Q: What does BLYP give for a (010)-oriented surface of disilicon carbide (C2221) (d_slab = 7.3 Å) (remark: doubtful: the cells may differ in a second way, such as a distortion that only some of them made, so their differences needn't come from the stated change)?
A: The density of states N(E) averaged over approximately EF ± 0.2 eV is 0.231 states/eV per atom.

Q: What does PBEsol give for W substituting for Nb in Nb (I4/mmm) (under +1.5% of biaxial strain in the (001) plane, 1 in 32)?
A: The ΔE_sub is -0.06 eV.

Q: What does PBE give for the (100) surface of CaMgH4 (P21/m) (17.3 Å film)?
A: The CBM depth below vacuum is 3.32 eV.

Q: What does r2SCAN give for ordered In0.5Ga0.5Sb (Cm)?
A: The V/N is 25.6 A^3/atom.

Task: estimate the PBE result for a neutral zinc vacancy in ZnMg2O3 (C2/m) (36 atoms per supercell).
Answer: mean outward relaxation of the nearest neighbours around the defect 0.114 Å and maximum host-atom displacement Δr_max 0.129 Å

Q: What does r2SCAN give for the (11-20) surface of Ag2Cu2Al (R3m) (4.2 Å film) (remark: doubtful)?
A: The density of states N(E) averaged over approximately EF ± 0.2 eV is 0.399 states/eV per atom.

Q: What does r2SCAN+D3(BJ) give for a sheet of SnPt2S2Se4 (C2) (2 layers)?
A: The ionisation energy is 6.01 eV.

Q: What does PBEsol give for a (010)-oriented surface of ordered Si0.5Ge0.5O2 (Cmmm) (d_slab = 9.3 Å)?
A: The ionisation energy is 7.59 eV.

Task: estimate the LDA result for a (11-20)-oriented surface of GaBSb2 (R3m) (d_slab = 6.0 Å) (remark: doubtful).
Answer: density of states N(E) averaged over approximately EF ± 0.2 eV 0.107 states/eV per atom

Q: What does LDA+SOC give for a 2D sheet of SnGeS2Se2 (Pm) (N = 2 layers) (remark: doubtful)?
A: The ionisation energy is 6.27 eV.

Q: What does LDA give for a neutral Cu interstitial in Li2Se (Immm) (under +0.5% of biaxial strain in the (110) plane, 24-atom cell, Li-rich) (remark: doubtful: it includes the strain energy of another functional's geometry)?
A: The formation energy is 2.40 eV.

Task: estimate the PBE result for the (110) surface of BaMnAu2 (P4/mmm) (9.7 Å film) (remark: doubtful: it includes the strain energy of another functional's geometry).
Answer: γ_surf 0.27 J/m2

Q: What does PBEsol give for a neutral sulfur vacancy (site 4 of 6) in ZnCd5S6 (P3m1) (supercell size: 48 atoms, reference: pure elements)?
A: The formation energy is 3.16 eV.

Q: What does PBEsol give for a (001)-oriented surface of potassium chloride (d_slab = 9.4 Å)?
A: The CBM depth below vacuum is 1.21 eV.
Experiment gives KCl (Fm-3m) an electron affinity of 0.6 eV (published photoelectric threshold minus luminescence-excitation gap).

Task: estimate the AM05+U result for a vanadium atom occupying a tungsten lattice site in ordered W0.5Mo0.5O3 (P4mm) (substitution level 1/4).
Answer: calculated max. energy gap near EF 0.464 eV and calculated HOMO-LUMO energy gap ΔEHL 0.000 eV

Task: estimate the HSE06 result for the (010) surface of Al4P2AsSb (Cm) (6.1 Å film) (remark: doubtful: the step to a band edge, which was taken from another method's bands, may not hold here).
Answer: calculated minimum vertical band gap 0.840 eV

Task: estimate the PBEsol result for Al4ZnMgS8 (F-43m).
Answer: density 2.958 g cm⁻³, mean nearest-neighbor separation 2.374 Å, cell parameter a 10.06 Å, average nearest-neighbor distance around Zn (CN = 4) 2.344 Å and average nearest-neighbor distance around Mg (CN = 4) 2.382 Å

Q: What does r2SCAN give for Cs3P2Br4Cl5 (P1)?
A: The average nearest-neighbor distance for bromine atoms is 2.540 Å.

Q: What does PBE give for a (110)-oriented surface of Na2BrF (P4/mmm) (d_slab = 11.2 Å)?
A: The CBM depth below vacuum is 2.08 eV.

Task: estimate the PBEsol result for a (100)-oriented surface of niobium disulfide (P42/mnm) (d_slab = 6.0 Å).
Answer: γ_surf -0.07 J/m2

Task: estimate the r2SCAN result for TiHf2N3 (C2/m).
Answer: density of states N(E) averaged over approximately EF ± 0.4 eV 0.346 states/eV per atom

Task: estimate the WC result for a neutral O interstitial in monoclinic NaOH (P21/m) (24-atom cell).
Answer: calculated max. energy gap near EF 2.614 eV and calculated HOMO-LUMO energy gap ΔEHL 0.256 eV

Task: estimate the r2SCAN+rVV10 result for a (110)-oriented surface of CsCl-type ScMg (d_slab = 7.6 Å).
Answer: density of states N(E) averaged over approximately EF ± 0.2 eV 1.386 states/eV per atom

Task: estimate the PBE result for a (001)-oriented surface of ScInO3 (C2/m) (d_slab = 19.9 Å).
Answer: CBM depth below vacuum 3.80 eV

Q: What does PBE give for a (10-10)-oriented surface of CuCo (P-3m1) (d_slab = 6.5 Å)?
A: The magnetization M is 0.86 μB/atom.

Task: estimate the WC result for InGaO3 (Cm).
Answer: calculated electronic band gap 0.88 eV
As measured, InGaO3 (β-Ga2O3 type, C2/m) has a band gap of 3.3 eV (approximate).

Q: What does PBE+D3(BJ) give for the (100) surface of Li3Mg2 (C2/m) (21.6 Å film)?
A: The workfunction is 3.58 eV.

Q: What does PBEsol give for a lead atom occupying an antimony lattice site in BiCu2SbS4 (Pmn21) (substitution level 1/4)?
A: The cell parameter a is 3.850 Å, the unit-cell edge length b is 6.112 Å, the lattice parameter c is 14.15 Å, the mean dopant-site bond length (CN = 3) is 2.748 Å and the per-atom volume change ΔV/V0 is 1.187 %.

Task: estimate the RPBE result for ordered NiGe0.5Si0.5 (P21) (remark: doubtful: it includes the strain energy of another functional's geometry).
Answer: ΔHf -0.14 eV/atom

Task: estimate the PBE result for indium phosphide (P4/nmm).
Answer: V/N 23.1 A^3/atom
When InP (F-43m) is measured, the volume is 25.41 Å³/atom (diffraction).

Task: estimate the PBEsol result for ordered Zn0.25Cd0.75O (Pm-3m).
Answer: ΔHf -1.08 eV/atom

Task: estimate the PBEsol result for a (111)-oriented surface of L12 Ni3Mn (d_slab = 8.1 Å).
Answer: calculated electronic band gap 0.00 eV
When bulk Ni3Mn (ordered fcc, Pm-3m) is measured, the band gap is 0 eV (metallic, no gap).